First-principles data

r2SCAN shifted to the HSE06 gap gives orthorhombic thulium chromium sulfide Tm2CrS4 [Pca21] a refractive index n (λ → ∞) of 2.82, an electronic dielectric constant of 7.94, a refractive index n (λ = 589 nm) of 2.65, a long-wavelength birefringence of 0.402, a Δn at 589 nm of 1.612 and an absorption threshold for vertical transitions at α = 1 μm⁻¹ of 1.44 eV.
r2SCAN+rVV10 shifted to the HSE06 gap predicts that rhombohedral potassium cerium protactinium sulfide K3Ce3PaS8 [R-3m] has a refractive index n (λ → ∞) of 2.12, an electronic dielectric constant of 4.51, a refractive index n (λ = 589 nm) of 2.37, a long-wavelength birefringence of 0.191, a Δn at 589 nm of 0.455 and an absorption threshold for vertical transitions at α = 1 μm⁻¹ of 1.83 eV.
r2SCAN+rVV10 shifted to the HSE06 gap gives monoclinic cesium bismuth magnesium selenide CsBiMgSe3 [P21/m] a refractive index n (λ → ∞) of 2.55, an electronic dielectric constant of 6.50, a refractive index n (λ = 589 nm) of 2.86, a long-wavelength birefringence of 0.265, a Δn at 589 nm of 0.448 and an absorption threshold for vertical transitions at α = 1 μm⁻¹ of 2.55 eV.
r2SCAN shifted to the HSE06 gap predicts that tetragonal SmBi2O4Cl [P4/mmm] has a refractive index n (λ → ∞) of 2.22, an electronic dielectric constant of 4.95, a refractive index n (λ = 589 nm) of 2.31, a long-wavelength birefringence of 0.098, a Δn at 589 nm of 0.094 and an absorption threshold for vertical transitions at α = 1 μm⁻¹ of 2.89 eV.
r2SCAN+rVV10 shifted to the HSE06 gap gives C3H10CdCl2O2S [Pna21] a refractive index n (λ → ∞) of 1.65, an electronic dielectric constant of 2.73, a refractive index n (λ = 589 nm) of 1.67, a long-wavelength birefringence of 0.006, a Δn at 589 nm of 0.006 and an Abbe value of 48.
r2SCAN shifted to the HSE06 gap gives monoclinic rubidium mercury fluoride RbHgF4 [C2/c] a refractive index n (λ → ∞) of 1.67, an electronic dielectric constant of 2.80, a refractive index n (λ = 589 nm) of 1.77, a long-wavelength birefringence of 0.119, a Δn at 589 nm of 0.183 and an absorption threshold for vertical transitions at α = 1 μm⁻¹ of 2.27 eV.
r2SCAN shifted to the HSE06 gap predicts that chalcopyrite ZnGeN2 has a refractive index n (λ → ∞) of 2.25, an electronic dielectric constant of 5.08, a refractive index n (λ = 589 nm) of 2.33, a long-wavelength birefringence of 0.004, a Δn at 589 nm of 0.008 and an Abbe value of 20. As measured, ZnGeN2 (alloy, P63mc) has a refractive index of 2.35 (film, at 632.8 nm, rutile prism coupling).
r2SCAN+rVV10 shifted to the HSE06 gap predicts that monoclinic rubidium cobalt platinum selenide Rb2CoPt2Se4 [C2/m] has a refractive index n (λ → ∞) of 2.61, an electronic dielectric constant of 6.83, a refractive index n (λ = 589 nm) of 3.06, a long-wavelength birefringence of 0.164, a Δn at 589 nm of 0.542 and an absorption threshold for vertical transitions at α = 1 μm⁻¹ of 1.89 eV.
r2SCAN+rVV10 shifted to the HSE06 gap gives monoclinic C14H12Br2O2 [C2/c] a refractive index n (λ → ∞) of 1.79, an electronic dielectric constant of 3.20, a refractive index n (λ = 589 nm) of 1.83, a long-wavelength birefringence of 0.276, a Δn at 589 nm of 0.309 and an Abbe value of 24.
r2SCAN+rVV10 shifted to the HSE06 gap predicts that monoclinic IrBr2Cl6 [C2/c] has a refractive index n (λ → ∞) of 2.39, an electronic dielectric constant of 5.73, a refractive index n (λ = 589 nm) of 2.35, a long-wavelength birefringence of 0.456, a Δn at 589 nm of 0.770 and an absorption threshold for vertical transitions at α = 1 μm⁻¹ of 0.98 eV.
r2SCAN+U shifted to the HSE06 gap gives triclinic Li2MnV(PO4)2(OH)2 [P-1] a refractive index n (λ → ∞) of 1.80, an electronic dielectric constant of 3.24, a refractive index n (λ = 589 nm) of 1.88, a long-wavelength birefringence of 0.135, a Δn at 589 nm of 0.255 and an absorption threshold for vertical transitions at α = 1 μm⁻¹ of 2.74 eV.
r2SCAN+U shifted to the HSE06 gap gives monoclinic calcium titanium oxide CaTi4O8 [C2/m] a refractive index n (λ → ∞) of 2.24, an electronic dielectric constant of 5.01, a refractive index n (λ = 589 nm) of 2.12, a long-wavelength birefringence of 0.580, a Δn at 589 nm of 0.447 and an absorption threshold for vertical transitions at α = 1 μm⁻¹ of 1.53 eV.
r2SCAN+rVV10 shifted to the HSE06 gap gives rhombohedral calcium lanthanum protactinium selenide Ca2LaPaSe6 [R3] a refractive index n (λ → ∞) of 2.42, an electronic dielectric constant of 5.87, a refractive index n (λ = 589 nm) of 2.62, a long-wavelength birefringence of 0.009, a Δn at 589 nm of 0.019 and an Abbe value of 8.0.
r2SCAN shifted to the HSE06 gap predicts that palmierite-type Sr3(PO4)2 has a refractive index n (λ → ∞) of 1.71, an electronic dielectric constant of 2.91, a refractive index n (λ = 589 nm) of 1.72, a long-wavelength birefringence of 0.005, a Δn at 589 nm of 0.005 and an Abbe value of 74.
r2SCAN shifted to the HSE06 gap gives hexagonal Ba3Co(CN)3 [P63/m] a refractive index n (λ → ∞) of 2.61, an electronic dielectric constant of 6.83, a refractive index n (λ = 589 nm) of 3.75, a long-wavelength birefringence of 0.473, a Δn at 589 nm of 1.364 and an absorption threshold for vertical transitions at α = 1 μm⁻¹ of 1.87 eV.
r2SCAN+rVV10 shifted to the HSE06 gap predicts that triclinic C12H4N2S2 [P-1] has a refractive index n (λ → ∞) of 2.18, an electronic dielectric constant of 4.76, a refractive index n (λ = 589 nm) of 2.43, a long-wavelength birefringence of 0.866, a Δn at 589 nm of 1.337 and an absorption threshold for vertical transitions at α = 1 μm⁻¹ of 1.08 eV.